First-principles data

La2ThGeNb2O12 (space group C2/c)
functional: DFT-r2SCAN
cell volume per atom: 13.6 Å³/atom

rhombohedral O8Pd3Zn2 (space group R-3m, #166), ISPIN = 1
functional: r2SCAN+U
cell volume per atom: 11.3 Å³/atom

AuSi2 (space group Pbca)
functional: rev-vdW-DF2
cell volume per atom: 17.8 Å³/atom

rhombohedral PtSSn (space group R3, #146)
functional: DFT-r2SCAN
cell volume per atom: 19.6 Å³/atom

rhombohedral Be2C7Ti6 (space group R-3m, #166)
functional: DFT-r2SCAN
cell volume per atom: 9.5 Å³/atom

orthorhombic AgGaHg2Te4 (space group Pmn21, #31)
functional: HSE06+D3
cell volume per atom: 31.3 Å³/atom

cubic CTa3V3 (space group Fd-3m, #227)
functional: DFT-PBEsol
cell volume per atom: 13.9 Å³/atom

cubic Co8Mn3Si5 (space group Pm-3m, #221)
functional: DFT-r2SCAN
cell volume per atom: 10.8 Å³/atom

orthorhombic AlNSi2Zr5 (space group Cmcm, #63)
functional: DFT-r2SCAN
cell volume per atom: 17.5 Å³/atom

monoclinic AlInNa2Sn4 (space group P21, #4)
functional: r2SCAN+rVV10
cell volume per atom: 28.3 Å³/atom

LuAuGe (space group F-43m)
functional: DFT-r2SCAN
cell volume per atom: 21.8 Å³/atom
lab value: LuAuGe (P63mc): volume 19.68 Å³/atom (diffraction)

orthorhombic CaO6Pt3 (space group Immm, #71)
functional: DFT-r2SCAN
cell volume per atom: 11.6 Å³/atom

cotunnite-type F2Pb
functional: r2SCAN+rVV10
cell volume per atom: 15.6 Å³/atom
lab value: volume 15.91 Å³/atom (diffraction)

monoclinic B2GeO12Sc2Zr2 (space group C2, #5)
functional: DFT-r2SCAN
cell volume per atom: 10.7 Å³/atom

SrO3 (space group Aea2)
functional: DFT-r2SCAN
cell volume per atom: 14.2 Å³/atom

tetragonal BaC2 (space group I4/mmm, #139)
functional: rev-vdW-DF2
cell volume per atom: 22.6 Å³/atom

rhombohedral Ge2K2O3 (space group R-3m, #166)
functional: r2SCAN+rVV10
cell volume per atom: 18.0 Å³/atom

CsSbTe4 (space group P21/c)
functional: r2SCAN+rVV10
cell volume per atom: 39.5 Å³/atom

tetragonal GeLi2S4Sr (space group I-42m, #121)
functional: DFT-HSE06
cell volume per atom: 21.0 Å³/atom
lab value: volume 20.73 Å³/atom (293 K, diffraction)

rhombohedral Pt2Te3 (space group R-3m, #166)
functional: r2SCAN+rVV10
cell volume per atom: 24.0 Å³/atom
lab value: volume 23.54 Å³/atom (diffraction)

monoclinic Au5BiNi2O12 (space group Cm, #8)
functional: r2SCAN+U
cell volume per atom: 17.4 Å³/atom

rhombohedral AgCuO2 (space group R-3m, #166)
functional: r2SCAN+U
cell volume per atom: 11.7 Å³/atom
lab value: volume 12.39 Å³/atom (diffraction)

C15 Mn2U
functional: DFT-r2SCAN
cell volume per atom: 16.3 Å³/atom
lab value: volume 15.36 Å³/atom (diffraction)

monoclinic C18Si17 (space group Cm, #8)
functional: DFT-r2SCAN
cell volume per atom: 10.2 Å³/atom